Computed values

- Ga2InN3 (P3m1, no. 156): GGA-PBEsol mass density 6.454 g/cm3, average nearest-neighbour interatomic distance 1.968 Å, cell length a 3.290 Å, unit-cell edge length c 8.130 Å, mean Ga-site bond distance (CN = 4) 1.980 Å
- rutile-type magnesium hydride: GGA-PBEsol incompressibility 52 GPa [experimental value: bulk modulus 45 GPa (TiO2 type)]
- molybdenum phosphide (MoP) (P-6m2, no. 187), +4.5% biaxial strain in the (10-10) plane, other dimensions held: GGA-PBE electronic density of states near the Fermi level (within about 0.2 eV) 0.455 states/eV per atom, ⟨v_F⟩ 5.463 10⁵ m/s, unscreened plasma energy averaged over polarisation directions 4.990 eV, ⟨ρλ⟩ (orientational average) 11.88 10⁻¹⁶ Ω m², strain energy E_s 90.46 meV atom⁻¹, direction-averaged in-plane stress σ_ip (positive for tension) 20.20 GPa
- zinc-blende indium arsenide (F-43m, no. 216): GGA-PBEsol cell volume per atom 28.3 Å³ per atom [experimental value: volume 27.79 Å³/atom (diffraction)]
- AuHf2 (I4/mmm, no. 139), +1.6% biaxial strain in the (001) plane: GGA-PBEsol cell length a 3.257 Å, unit-cell edge length c 11.33 Å, mass density 15.31 g/cm3, average nearest-neighbour interatomic distance 2.943 Å, minimum distance from Hf to its nearest neighbors 2.943 Å, maximum distance from Hf to its first-shell neighbors 3.257 Å [experimental value: unstrained AuHf2 (I4/mmm): a = 3.231, c = 11.606 Å (X-ray powder diffraction)]
- cubic BAs (F-43m), at 7.5 GPa: GFN1-xTB (tight binding) computed energy gap 1.15 eV [experimental value: BAs (zincblende, F-43m) at ambient pressure: band gap 1.83 eV (single crystal, UV-Vis transmission)]
- AlB2-type magnesium diboride (P6/mmm, no. 191): WC (remark: without LO-TO splitting) highest Γ-point phonon frequency 684 1/cm
- CdMgTe3Zn (P3m1, no. 156): PET-OMAD-S (machine-learned potential) Hill-averaged shear modulus G_H 14.65 GPa, Hill Young's modulus E_H 39.15 GPa, stiffness matrix element C11 62.96 GPa, stiffness matrix element C12 30.26 GPa, stiffness matrix element C13 25.76 GPa, stiffness matrix element C33 69.59 GPa